{"compound": "TiVAl2", "space_group": "P4/mmm", "method": "HSE12s", "density of states within about 0.4 eV of the Fermi level [states/eV per atom]": 0.432}
{"compound": "CaTl2Br4", "space_group": "No. 12", "method": "r2SCAN", "mean electron mass [m_e]": 0.54}
{"compound": "HfZr3Co4Ni4In4", "space_group": "No. 215", "method": "r2SCAN+rVV10", "remark": "doubtful: it includes the strain energy of another functional's geometry", "energy of formation [eV/atom]": -0.40}
{"compound": "SrO4Cl2", "system": "neutral O vacancy in a sheet, 28-atom cell, from the pure elements", "method": "WC", "defect formation energy [eV]": 0.33}
{"compound": "Rb2NaMnF6", "space_group": "No. 139", "experiment": "volume 15.15 Å³/atom (diffraction)", "method": "r2SCAN", "volume [Å³/atom]": 15.0}
{"compound": "MgCdZn2Se4", "space_group": "Cm", "system": "(010) surface, 8.2 Å film", "method": "HSE06", "surface energy [J/m2]": 0.36}
{"compound": "Ba2SnTe3(001)", "space_group": "No. 15", "system": "t_film = 13.6 Å", "method": "r2SCAN", "surface energy [J/m2]": 0.31}
{"compound": "HfSn2Pt2S10", "space_group": "No. 156", "system": "neutral S-on-Pt antisite (S_{Pt}) (site 2 of 2), cell size N_atoms = 45", "method": "HSE06", "theoretical widest gap near the Fermi level [eV]": 0.863, "theoretical gap between filled and empty levels [eV]": 0.863}
{"compound": "LiVSe2(11-20)", "space_group": "No. 160", "system": "t_film = 16.8 Å", "method": "r2SCAN", "ionization energy [eV]": 4.68}
{"compound": "Al8PAs5Sb2", "space_group": "No. 6", "system": "neutral missing Al atom (v_{Al}) (site 7 of 8), cell size N_atoms = 64", "method": "r2SCAN+D3(BJ)", "remark": "doubtful: the moment doesn't fit the electron count, so bands are partly filled on this k-mesh", "net spin moment of the cell [μB]": 2, "largest spin moment on one atom [μB]": 0.344}
{"compound": "MgPd2Ga", "space_group": "No. 225", "system": "neutral Pd-on-Mg antisite (Pd_{Mg}), cell size N_atoms = 32", "method": "r2SCAN", "mean outward shift of the defect site's first shell of neighbours [Å]": 0.047, "largest shift of a host atom [Å]": 0.060}
{"compound": "RhIn2", "space_group": "No. 140", "system": "neutral B interstitial defect (B_{i}), cell size N_atoms = 24", "method": "HISS", "density of states within about 0.4 eV of the Fermi level [states/eV per atom]": 0.346}
{"compound": "Nb3Au2", "space_group": "I4/mmm", "system": "Mn substituting for Au, 1 in 10", "method": "PBEsol", "density of states within about 0.4 eV of the Fermi level [states/eV per atom]": 0.731, "spin polarisation near the Fermi level [%]": -7.38, "net spin moment of the cell [μB]": 3.198, "largest spin moment on one atom [μB]": 3.185}
{"compound": "Ni3Ag5", "space_group": "No. 65", "method": "r2SCAN", "bulk modulus [GPa]": 128}
{"compound": "La2FeCoO6", "space_group": "No. 148", "system": "Pb incorporated on the Co sublattice (Pb_{Co}), 1/4 substitution", "method": "PBEsol", "net spin moment of the cell [μB]": 19, "largest spin moment on one atom [μB]": 3.436}
{"compound": "Ti5Te4", "space_group": "No. 87", "experiment": "volume 21.65 Å³/atom (diffraction)", "method": "MACE-MPA-0 (machine-learned potential)", "volume [Å³/atom]": 21.8}
{"compound": "Bi2SSeI2", "space_group": "No. 6", "system": "freestanding sheet, 3 layers thick", "method": "HSE06+D3", "theoretical smallest direct gap [eV]": 2.323, "hole mass (harmonic mean over directions) [m_e]": 1.076}
{"compound": "PdNi5Te4Se4", "space_group": "Imm2", "method": "r2SCAN", "mean distance from Te to its 4 nearest neighbours [Å]": 2.549}
{"compound": "SiO2", "space_group": "No. 15", "system": "Nb incorporated on the Si sublattice (Nb_{Si}) (site 1 of 2), 1/18 substitution", "method": "PBEsol", "substitution energy [eV]": 2.81}
{"compound": "Cs2NaAlF6", "space_group": "No. 225", "system": "neutral missing Al atom (v_{Al}), relative to the pure elements, supercell of 40 atoms", "method": "r2SCAN", "defect formation energy [eV]": 18.89}
{"compound": "wurtzite-stannite MgCu2SiS4", "system": "Hf incorporated on the Cu sublattice (Hf_{Cu}), 1/8 substitution", "method": "LDA", "net spin moment of the cell [μB]": 1}
{"compound": "Rh3Cu4", "space_group": "No. 139", "method": "PBEsol", "volume [Å³/atom]": 12.4}
{"compound": "Ag2Cu7", "space_group": "P-31m", "system": "(11-20) surface, 9.1 Å film", "method": "r2SCAN", "mean distance to the nearest neighbour [Å]": 2.491, "distance between the film's outermost nuclei [Å]": 7.738, "shortest distance between two atoms [Å]": 2.425}
{"compound": "Mg2HfPt3(10-10)", "space_group": "No. 164", "system": "t_film = 7.9 Å", "method": "HSE06", "density of states within about 0.2 eV of the Fermi level [states/eV per atom]": 0.358}
{"compound": "In3GaN4(11-20)", "space_group": "No. 166", "system": "t_film = 4.8 Å", "method": "optPBE-vdW", "remark": "doubtful: it includes the strain energy of another functional's geometry", "surface energy [J/m2]": 1.60}
{"compound": "Mg3La3PdIn2", "system": "(10-10) film, about 13 Å thick (on the ordered crystal's own axes)", "method": "r2SCAN", "work function [eV]": 3.03}
{"compound": "Ba4Mg3Ag", "space_group": "No. 123", "method": "r2SCAN", "lattice constant a [Å]": 4.295, "lattice constant c [Å]": 17.27, "density [g/cm³]": 3.806, "mean distance to the nearest neighbour [Å]": 3.700, "shortest distance between two atoms [Å]": 3.607}
{"compound": "HgZn2S3", "space_group": "No. 8", "system": "As incorporated on the S sublattice (As_{S}) (next to 2 Hg and 2 Zn), 1/15 substitution", "method": "HSE06", "theoretical widest gap near the Fermi level [eV]": 0.869, "theoretical gap between filled and empty levels [eV]": 0.715, "net spin moment of the cell [μB]": 0.999, "largest spin moment on one atom [μB]": 0.253}
{"compound": "Hf5NbIn2", "space_group": "C2/m", "system": "Mg substituting for In, 1 in 8", "method": "BEEF-vdW", "density of states within about 0.4 eV of the Fermi level [states/eV per atom]": 0.940}
{"compound": "Ga6Te3SeS2", "space_group": "No. 8", "method": "rVV10", "remark": "without LO-TO splitting", "top optical phonon [cm-1]": 296}
{"compound": "V3AsN", "space_group": "No. 63", "system": "C incorporated on the N sublattice (C_{N}), 1/6 substitution", "method": "r2SCAN", "density of states within about 0.4 eV of the Fermi level [states/eV per atom]": 0.799}
{"compound": "ScZrIn", "space_group": "P63/mmc", "system": "(10-10) surface, 13.0 Å film", "method": "r2SCAN+D3(BJ)-ATM", "surface energy [J/m2]": 1.63}